Computed values

With DFT (PBE), we obtain for orthorhombic SnHfSi$_2$Se$_8$ in #47 an energy of formation of -0.32 eV per atom.
Calculations on hexagonal PdSe in #194 (+2% uniaxial strain along [0001], other dimensions held) with DFT (r2SCAN) yield a mean distance to the nearest neighbour of 2.661 Å, a shortest distance from Pd to its first shell of neighbours of 2.661 Å and a longest distance from Pd to its first shell of neighbours of 2.954 Å.
Calculations on tetragonal Sc$_2$VS$_4$Cl$_2$ in #139 with DFT (PBE) yield a net moment of 0.11 μB per atom.
Calculations on YSc4N5 in I4/m (-2% biaxial strain in the (110) plane) with DFT (PBEsol) yield a lowest optical phonon at the zone centre (negative if imaginary) of 158.2 cm⁻¹.
Calculations on a sheet of GaP with PET-OMAD-S (machine-learned potential) (remark: without LO-TO splitting) yield a top optical phonon of 438 cm⁻¹.
Calculations on 2H-Si$_{0.5}$Ge$_{0.5}$ with PBE0@PBE yield a calculated band gap of 1.58 eV. As measured, Si0.5Ge0.5 (alloy, amorphous) has an optical gap of 1.45 eV (film, hydrogenated a-Si,Ge:H, about 50 at.% Ge, glow discharge, Tauc plot).
With Tersoff (force field), we obtain for cubic ZnO in #216 (-1.5% biaxial strain in the (111) plane) an energy relative to the unstrained cell of 3.739 meV/atom and a mean in-plane stress, positive in tension of -3.441 GPa.
Calculations on monoclinic MgLa$_2$TiO$_6$ in #14 (+1% uniaxial strain along [100]) with MACE-MPA-0+D3(BJ) (machine-learned potential) yield an energy relative to the unstrained cell of 0.844 meV/atom and a uniaxial stress, positive in tension of 2.223 GPa.
Calculations on La2PdSi6 in Amm2 with PET-OMat-S (machine-learned potential) yield a lowest optical phonon at the zone centre (negative if imaginary) of -184.9 cm⁻¹.
Calculations on ZrO2 in P42/nmc with DFT (PBE) (remark: without LO-TO splitting) yield a top optical phonon of 627 cm⁻¹. As measured, it has a highest zone-centre phonon of 648 cm⁻¹ (tetragonal, powder, Raman spectroscopy).
With PET-OMat-S (machine-learned potential), we obtain for RuIrCo in Imm2 an energy of formation of 0.03 eV per atom.
Calculations on cubic double perovskite Ba$_2$BiTaO$_6$ (+2% uniaxial strain along [001]) with HSE06@PBE yield a calculated smallest direct gap of 3.813 eV. As measured, Ba2BiTaO6 (R-3) has a band gap of 3.2 eV (film, 40 nm, optical absorption).
With PBE+rVV10L, we obtain for cubic ScVMnOs in #216 (remark: doubtful) an energy of formation of -0.19 eV per atom.
With PET-OMat-S (machine-learned potential), we obtain for orthorhombic Au$_2$GeS$_3$ in #43 (remark: without LO-TO splitting) a top optical phonon of 355 cm⁻¹.
Calculations on orthorhombic Li$_4$ZrS$_3$O in #36 (-1.6% uniaxial strain along [100]) with PET-MAD-S 1.6 (machine-learned potential) yield an energy relative to the unstrained cell of 0.775 meV/atom and a uniaxial stress, positive in tension of -0.875 GPa.
Calculations on B20 MnSi in #198 with r2SCAN+rVV10 yield a net moment of 1.00 μB per atom. Experiment gives MnSi (P213) a saturation moment per atom of 0.2 μB (B20, spontaneous moment per Mn; helimagnetic in zero field).
With DFT (PBEsol), we obtain for tetragonal La$_2$ScAlO$_6$ in #123 a bulk modulus of 186 GPa.
With DFT (PBE), we obtain for CaYAlO4 in I4mm a volume of 11.5 Å³ per atom.
Calculations on gamma′-Fe$_2$Ni$_2$N with MACE-MPA-0 (machine-learned potential) yield a volume of 10.5 Å³ per atom.
Calculations on IrPt3Al6 in P3m1 with DFT (r2SCAN) yield a density of states within about 0.2 eV of the Fermi level of 0.242 states/eV per atom.
Calculations on zinc-blende InP in F-43m (-1% uniaxial strain along [110]) with PBE0 yield a calculated smallest direct gap of 1.977 eV. Measurements on unstrained InP (sphalerite, F-43m) find a band gap of 1.3 eV.
Calculations on rhombohedral ordered Sn$_{0.2}$Si$_{0.3}$Ge$_{0.5}$ in #160 (-0.75% biaxial strain in the (11-20) plane) with PET-OMat-S (machine-learned potential) yield an energy relative to the unstrained cell of 1.082 meV/atom and a mean in-plane stress, positive in tension of -0.959 GPa.
With DFT (PBEsol), we obtain for GaAlSb2 in R3m a lattice constant a of 4.337 Å, a lattice constant c of 21.25 Å, a density of 4.897 g/cm³ and a mean distance to the nearest neighbour of 2.652 Å.
With r2SCANh, we obtain for cubic ordered Al$_{0.25}$In$_{0.75}$As in #215 (on the lattice of AlIn3P4) a calculated band gap of 1.74 eV.